crystal	symmetry	system	functional	remark	result	experimental value
BAs	P6_3mc, No. 186	fixed BP cell	GFN1-xTB (tight binding)	-	lowest zone-center optical phonon frequency (negative if imaginary) 120.7 cm⁻¹	-
Cs4MgAs2Cl12	R-3m	-0.5% biaxial strain in the (10-10) plane	HSE06@PBE	-	calculated minimum direct band gap 4.148 eV	-
NbCo3	Pm-3m, No. 221	fixed NbRu3 cell	RPBE	-	average DOS within approximately ±0.2 eV of the Fermi level 1.047 states/eV per atom; average electron speed at the Fermi level 1.985 10⁵ m/s; spin polarization near the Fermi level -93.27 %; largest atomic spin magnetic moment 0.823 μ_B	-
Mg2TiGeO6	R3, No. 146	-	MACE-MPA-0+D3(BJ) (machine-learned potential)	-	cell volume per atom 10.1 Å^3/atom	-
K2MgH4	I4/mmm	-	r²SCAN	-	lowest zone-center optical phonon frequency (negative if imaginary) 114.0 cm⁻¹; ε∞ (isotropic average) 2.961; zero-frequency electronic refractive index (directional average) 1.721; double refraction (ne − no) -0.025	-
Sc3AlN4	C2/m, No. 12	-	GGA-PBEsol	-	cell volume per atom 10.5 Å^3/atom	-
WSeS	-	sheet, +2.25% uniaxial strain along a shortest lattice vector, other dimensions held	GFN1-xTB (tight binding)	-	hole eff. mass (directional harmonic avg.) 0.753 mₑ; elastic strain energy 5.147 meV/atom; uniaxial stress (tension positive) 2.338 N/m	-
Pb2HfTiO6	Pmm2, No. 25	-3% isotropic strain within the (001) plane	RPBE	-	calculated band gap 2.42 eV	-
ZrS2	-	two-dimensional crystal	GGA-PBEsol	-	average in-plane Young's modulus of the sheet 75.50 N/m	-
PdInSn2	P-3m1, No. 164	(10-10) plane strained biaxially by +2.4%, remaining dimensions unchanged	GGA-PBEsol	-	average DOS within approximately ±0.2 eV of the Fermi level 0.418 states/eV per atom; average electron speed at the Fermi level 7.290 10⁵ m/s; elastic strain energy 10.83 meV/atom; average in-plane stress (tensile positive) 3.230 GPa	-
HfZrSi2O8	I-4m2, No. 119	-1% isotropic strain within the (110) plane	MACE-MPA-0 (machine-learned potential)	-	cell volume per atom 11.1 Å^3/atom	-
PdTl2Si2	P-3m1	-	revPBE	-	average DOS within approximately ±0.2 eV of the Fermi level 0.340 states/eV per atom	-
NiAs-type VP	-	-	PET-MAD-S 1.6 (machine-learned potential)	-	cell volume per atom 13.3 Å^3/atom	volume = 13.62 Å³/atom (diffraction)
Cs2AuF4	I4/mmm, No. 139	-	GGA-PBEsol	doubtful	min. Au–1NN distance 2.071 Å	-
Al7As6Sb	R3m, No. 160	-	PET-OMAD-S (machine-learned potential)	-	bulk modulus B0 64 GPa	-
CoNi2Pd2	R3m	-	GGA-PBEsol	-	theoretical density 10.51 g cm⁻³; average nearest-neighbor distance 2.526 Å; lattice parameter a 2.614 Å; length of lattice vector c 31.17 Å; average of the 12 shortest interatomic distances from the Pd site 2.611 Å	-